Calculations on MgLaNi2Sn2 (P-3m1, No. 164) with PBEsol yield a density of states within about 0.2 eV of the Fermi level of 0.647 states/eV per atom. Calculations on yttrium aluminum garnet (Y3Al5O12) with r²SCAN (remark: without LO-TO splitting) yield a top optical phonon of 867 cm-1. As measured, it has a highest zone-centre phonon of 857 cm⁻¹ (garnet, powder, 300 K, Raman spectroscopy). With evGW@r2SCAN, we obtain for C7H8N4S (P21, No. 4) a calculated band gap of 5.53 eV. With MACE-MPA-0 (machine-learned potential), we obtain for Ba4TaNbO9 (P3c1, No. 158) a lowest optical phonon at the zone centre (negative if imaginary) of 32.09 cm⁻¹. Calculations on SbAs3Te6 (P21/m, No. 11) with PET-MAD-S 1.6 (machine-learned potential) yield a lowest optical phonon at the zone centre (negative if imaginary) of 18.73 cm⁻¹. Calculations on Mg3LiCu2 (P4/mmm, No. 123) with HSE06 yield a density of states within about 0.2 eV of the Fermi level of 0.270 states/eV per atom. Calculations on Pt3GeS4 (Pmm2, No. 25) with HSE06 yield an energy of formation of -0.07 eV/atom. Calculations on Pd5CuP (P4/mmm, No. 123) with LDA yield a density of states within about 0.2 eV of the Fermi level of 0.495 states/eV per atom. With MACE-MPA-0 (machine-learned potential), we obtain for Mg2SrUO6 (R-3, No. 148) a lowest optical phonon at the zone centre (negative if imaginary) of 95.83 cm⁻¹. Calculations on NaCuBi2O2S2 (P-4m2, No. 115) with MACE-MPA-0+D3(BJ) (machine-learned potential) yield a shear modulus (Hill average) of 28.11 GPa, a Young's modulus (Hill average) of 75.64 GPa, an elastic constant C11 of 140.3 GPa, an elastic constant C12 of 72.35 GPa, an elastic constant C13 of 57.39 GPa and an elastic constant C33 of 97.65 GPa. With HSE06, we obtain for NaNi2Ga (P63/mmc, No. 194) an elastic constant C33 of 43.59 GPa, an elastic constant C44 of 8.66 GPa and a Poisson's ratio (Hill average) of 0.238. Calculations on Ta2WN3 (P3, No. 143) ((0001) plane strained biaxially by -1.5%) with PBEsol yield a volume of 10.9 Å³/atom. Calculations on CoPtNi2Ag4 (I4mm, No. 107) with EAM (force field) yield a bulk modulus of 151 GPa. Calculations on RbFeO6I (P312, No. 149) (at 20 GPa) with BLYP yield a calculated band gap of 0.27 eV. With PBEsol, we obtain for Sr2BiTaO6 (C2/m) (on the lattice of Ba2BiTaO6) a mean electron mass of 0.49 m_e. With r²SCAN, we obtain for Fe2P-type Pd2Si (ε_[11-20] = +0.75%, uniaxial) a lattice constant a of 6.475 Å, a lattice constant c of 3.483 Å, a density of 9.447 g/cm³, a mean distance to the nearest neighbour of 2.463 Å, a shortest distance from Pd to its first shell of neighbours of 2.413 Å and a longest distance from Pd to its first shell of neighbours of 2.851 Å. Experimentally, unstrained Pd2Si (C22, P-62m) has a = 6.49, c = 3.43 Å. Experimentally, unstrained Pd2Si (hexagonal, large cell, P-62m) has a density of 9.46 g/cm³. Calculations on K4Li2AlGaP4 (I222, No. 23) (at 2 GPa) with PBEsol (remark: doubtful) yield a hole mass (harmonic mean over directions) of 0.947 m_e. Calculations on MoAgCl6 (R-3, No. 148) (ε_[1-100] = +1%, uniaxial) with PBEsol yield a net moment of 0.12 μB/atom. With PBEsol+SOC, we obtain for MoRh (P4/mmm, No. 123) a density of states within about 0.2 eV of the Fermi level of 0.537 states/eV per atom and a mean Fermi velocity of 7.044 10⁵ m/s. Calculations on LaAlHfO5 (C2/c, No. 15) with r²SCAN yield a mean distance from the Hf site to its 4 nearest neighbours of 1.998 Å. Calculations on Pt7In (Fm-3m, No. 225) with MACE-MPA-0 (machine-learned potential) yield a lowest optical phonon at the zone centre (negative if imaginary) of 68.86 cm⁻¹. With GFN1-xTB (tight binding), we obtain for AlB3P3As (Cm, No. 8) a mean electron mass of 0.11 m_e. With PBEsol, we obtain for Cu3IrIn8 (Pm-3m, No. 221) (at 4.5 GPa) a volume of 19.6 Å³/atom. With r²SCAN, we obtain for Sc2HfZr3Al6 (Imm2, No. 44) (Imm2-ordered, unlike-pair fraction 67%) a density of states within about 0.4 eV of the Fermi level of 0.693 states/eV per atom and an energy relative to the Imm2 order with 33% unlike pairs of -6.920 meV/atom.